| Compound | Space group | System | Functional | Result | measured |
|---|---|---|---|---|---|
| Pt₃S₂Se₄ | P3̄m1, no. 164 | - | PBE+D3(BJ) | cell parameter a 3.705 Å; c 14.34 Å; mass per unit volume 9.405 g/cm^3; ⟨d_NN⟩ 2.476 Å; shortest Pt–X distance (X in the first shell) 2.437 Å; distance from Pt to its farthest first-shell neighbor 2.512 Å | - |
| Ni-Cu compound Ni₂Cu₅ | C2/m, no. 12 | -1% biaxial strain in the (001) plane | DFT (PBE) | cell parameter a 7.928 Å; unit-cell parameter b 3.573 Å; c 5.771 Å; mass per unit volume 8.941 g/cm^3; ⟨d_NN⟩ 2.513 Å; shortest Ni–X distance (X in the first shell) 2.511 Å | - |
| NbWSe₂Te₂ | P6̄m2, no. 187 | - | rev-vdW-DF2 | cell parameter a 3.493 Å; c 13.32 Å; mass per unit volume 8.140 g/cm^3; ⟨d_NN⟩ 2.674 Å | - |
| Ti-Co-Al compound Ti₂Co₃Al₃ | P4̄m2, no. 115 | - | DFT (PBE) | cell parameter a 3.694 Å; c 7.815 Å; mass per unit volume 5.505 g/cm^3; ⟨d_NN⟩ 2.614 Å; shortest Ti–X distance (X in the first shell) 2.612 Å; distance from Ti to its farthest first-shell neighbor 2.747 Å | - |
| CuSn₃O₄ (copper tin oxide) | P4mm, no. 99 | - | rev-vdW-DF2 | cell parameter a 3.844 Å; c 9.063 Å; mass per unit volume 5.996 g/cm^3; ⟨d_NN⟩ 2.136 Å; shortest O–X distance (X in the first shell) 1.955 Å; distance from O to its farthest first-shell neighbor 2.259 Å | - |
| MgCdZn₂O₄ (magnesium cadmium zinc oxide) | Pm, no. 6 | +2% biaxial strain in the (100) plane | DFT (PBE) | cell parameter a 4.584 Å; unit-cell parameter b 3.411 Å; c 6.881 Å; mass per unit volume 5.116 g/cm^3; ⟨d_NN⟩ 2.031 Å; shortest Zn–X distance (X in the first shell) 2.003 Å | - |
| EuTiO₃ (europium titanate) | Pm3̄m, no. 221 | - | DFT (PBE) | cell parameter a 3.928 Å; mass per unit volume 6.792 g/cm^3; ⟨d_NN⟩ 2.127 Å | a = 3.905 Å (cubic perovskite), density = 6.952 g/cm³ (perovskite type, X-ray cell volume) |
| Ga₃AlB₂N₆ | Cm, no. 8 | at 10 GPa | r2SCAN meta-GGA | cell parameter a 10.98 Å; unit-cell parameter b 2.935 Å; c 6.922 Å; mass per unit volume 5.271 g/cm^3; ⟨d_NN⟩ 1.682 Å; shortest Al–X distance (X in the first shell) 1.766 Å | - |
| Ho₃CoSi₂ (holmium cobalt silicide) | Pnma, no. 62 | - | DFT (PBE) | cell parameter a 11.31 Å; unit-cell parameter b 4.075 Å; c 11.05 Å | - |
| diaspore (HAlO₂) | - | - | PBE+D3(BJ) | cell parameter a 9.440 Å; unit-cell parameter b 2.853 Å; c 4.384 Å; mass per unit volume 3.375 g/cm^3; ⟨d_NN⟩ 1.373 Å; shortest interatomic distance involving Al 1.867 Å | a = 9.421, b = 2.845, c = 4.401 Å (diffraction, on the paper's own axes), density = 3400 kg/m³ (diaspore, α, 298 K) |
| Ti-Ag-Cu compound Ti₄AgCu₃ | Amm2, no. 38 | +1% biaxial strain in the (001) plane | DFT (PBEsol) | cell parameter a 3.142 Å; unit-cell parameter b 6.314 Å; c 11.77 Å; mass per unit volume 6.967 g/cm^3; ⟨d_NN⟩ 2.604 Å; shortest Ag–X distance (X in the first shell) 2.672 Å | - |
| CoC₂N₂S₂ | - | 2D slab | DFT (PBE) | cell parameter a 3.654 Å; unit-cell parameter b 10.27 Å; ⟨d_NN⟩ 1.407 Å; thickness between the outermost atoms 2.946 Å; shortest N–X distance (X in the first shell) 1.176 Å; distance from N to its farthest first-shell neighbor 1.176 Å | - |